DFT results

Mn (space group Fm-3m) by PET-OMat-S (machine-learned potential) -> compression modulus 75 GPa; vs expt.: Mn (cubic, I-43m): bulk modulus 125 GPa (293 K, adiabatic)
rhombohedral C$_{5}$PbSi$_{4}$ (space group R3m) by PBE -> E$_{f}$ 0.25 eV/atom
tetragonal AlCu$_{2}$Hf (space group P4mm) by PBE -> V/N 15.2 Å^3/atom
tetragonal AgCd (space group P4/mmm) by PBE -> C$_{13}$ 74.35 GPa, C$_{33}$ 75.59 GPa, C$_{44}$ 45.70 GPa, Poisson's ratio (Voigt–Reuss–Hill average) 0.409, polycrystalline longitudinal elastic wave velocity v$_{l}$ 3.150 km s⁻¹, S-wave velocity of the polycrystalline material 1.236 km s⁻¹
tetragonal O$_{6}$PbSrTi$_{2}$ (space group I-42m) by PBEsol -> cell parameter a 5.519 Å, unit-cell parameter c 7.849 Å, crystallographic density D$_{x}$ 6.760 g/cm³, average nearest-neighbor distance 2.097 Å
Se$_{4}$VZr, two-dimensional crystal by PBE -> net spin moment 0.19 Bohr magnetons per atom
rhombohedral BrHg$_{2}$P (space group R3m) by PBE -> near-Fermi-level density of states (DOS, window half-width ≈ 0.2 eV) 0.098 states/eV per atom
monoclinic ordered In$_{0.5}$Ga$_{0.5}$As (space group Cm) by MACE-MPA-0 (machine-learned potential) -> V/N 26.7 Å^3/atom
wurtzite GaN (space group P6$_{3}$mc), +0.8% biaxial strain in the (10-10) plane by PBE -> E(ε) − E(0) 1.602 meV/atom, mean in-plane stress σ$_{∥}$ (positive = tensile) 2.820 GPa
In2Cu3Sn2 (space group C2/m) by PBE -> V/N 20.2 Å^3/atom
Li3N (space group P6/mmm), +1% biaxial strain in the (0001) plane, other dimensions held by AM05 -> m$_{h}$* (harmonic average over directions) 1.367 m_0, E(ε) − E(0) 1.067 meV/atom, mean in-plane stress σ$_{∥}$ (positive = tensile) 1.450 GPa
monoclinic ordered Zr$_{0.5}$Ti$_{0.5}$Si$_{2}$ (space group C2/m), -0.5% biaxial strain in the (010) plane by r2SCAN -> V/N 15.4 Å^3/atom
trigonal Ga$_{5}$InN$_{6}$ (space group P3m1), +0.5% biaxial strain in the (0001) plane by r2SCAN -> m$_{h}$* (harmonic average over directions) 0.600 m_0, E(ε) − E(0) 0.704 meV/atom, mean in-plane stress σ$_{∥}$ (positive = tensile) 1.904 GPa
orthorhombic ordered Hf$_{0.5}$Zr$_{0.5}$N (space group Pmmn) by PBE -> V/N 12.0 Å^3/atom
hexagonal HgPbSeTe (space group P6$_{3}$mc), +2.4% biaxial strain in the (0001) plane, other dimensions held by PBE+D3(BJ) (remark: doubtful) -> one-third of the trace of the high-frequency dielectric tensor 13.99, long-wavelength index of refraction (isotropic average) 3.740
cubic CeMg (space group Pm-3m), +0.8% uniaxial strain along [001] by PBE -> average Fermi velocity 0.958 10⁵ m/s, E(ε) − E(0) 0.212 meV/atom, stress along the uniaxial loading direction (positive for tension) 0.182 GPa
rhombohedral ordered Ge$_{0.25}$Si$_{0.75}$ (space group R3m), -1.2% biaxial strain in the (0001) plane by GFN1-xTB (tight binding) -> computed min. direct gap 0.924 eV
orthorhombic C$_{7}$Eu$_{3}$W (space group Cmcm) by PBE+U -> E$_{f}$ 0.38 eV/atom
Co7Cu (space group C2/m), -1% uniaxial strain along [001] by vdW-DF-C09 -> net spin moment 1.39 Bohr magnetons per atom
cubic AlN (space group F-43m) by PBEsol+SOC -> computed min. direct gap 3.923 eV; vs expt.: AlN (F-43m): smallest direct gap 5.93 eV (film, spectroscopic ellipsometry)
cubic AlMoRu$_{2}$ (space group Fm-3m), at 9 GPa by PBEsol -> near-Fermi-level density of states (DOS, window half-width ≈ 0.2 eV) 0.837 states/eV per atom, average Fermi velocity 2.669 10⁵ m/s
monoclinic ordered RuGe$_{0.5}$Si$_{0.5}$ (space group P2$_{1}$), -1.5% uniaxial strain along [010] by PBE -> wavenumber of the lowest-lying optical phonon at the Brillouin zone centre (negative if imaginary) 130.9 1/cm
InBi (space group Pmmn), -1% biaxial strain in the (001) plane by PBEsol (remark: without LO-TO splitting) -> highest-frequency Γ mode without LO–TO splitting 124 1/cm
orthorhombic Ge$_{6}$Si$_{5}$Sn (space group Pmm2), -1% uniaxial strain along [100] by PBEsol -> cell parameter a 3.941 Å, b 11.97 Å, unit-cell parameter c 5.634 Å, crystallographic density D$_{x}$ 4.341 g/cm³, average nearest-neighbor distance 2.409 Å, min. Ge–1NN distance 2.383 Å
rhombohedral AgInSe$_{2}$ (space group R-3m), +1.6% uniaxial strain along [1-100] by optB88-vdW -> V/N 23.5 Å^3/atom; vs expt.: unstrained AgInSe2 (I-42d): volume 27.00 Å³/atom (diffraction)
monoclinic Ge$_{3}$Se$_{3}$SnTe (space group Pm), +3.6% shear strain between [100] and [010] by PBE (remark: doubtful: the gap is so narrow that the bands may be inverted) -> CBM effective mass 0.27 m_0
trigonal CuGaS$_{2}$ (space group P3m1), -2% biaxial strain in the (0001) plane by PBEsol -> V/N 18.3 Å^3/atom; vs expt.: unstrained CuGaS2 (I-42d): volume 18.72 Å³/atom (diffraction)
NaLiTaNbO6 (space group R3) by PBEsol -> wavenumber of the lowest-lying optical phonon at the Brillouin zone centre (negative if imaginary) 125.7 1/cm
tetragonal Ba$_{2}$CuO$_{6}$Te (space group I4/mmm), +1% biaxial strain in the (110) plane by PBEsol (remark: doubtful) -> near-Fermi-level density of states (DOS, window half-width ≈ 0.2 eV) 0.173 states/eV per atom, degree of spin polarisation around E$_{F}$ -47.28 %
pyrochlore Mn$_{2}$O$_{7}$Y$_{2}$, -1% biaxial strain in the (110) plane by PBEsol (remark: doubtful) -> m$_{h}$* (harmonic average over directions) 1.911 m_0
orthorhombic NiRu$_{3}$ (space group Immm), at 3 GPa by PBEsol -> cell parameter a 2.742 Å, b 4.230 Å, unit-cell parameter c 8.749 Å, crystallographic density D$_{x}$ 11.84 g/cm³, average nearest-neighbor distance 2.430 Å, min. Ni–1NN distance 2.400 Å
orthorhombic GaIn$_{2}$SeTe$_{2}$ (space group Immm), -1.5% uniaxial strain along [010] by PBEsol -> near-Fermi-level density of states (DOS, window half-width ≈ 0.2 eV) 0.378 states/eV per atom, E(ε) − E(0) 1.851 meV/atom, stress along the uniaxial loading direction (positive for tension) -1.456 GPa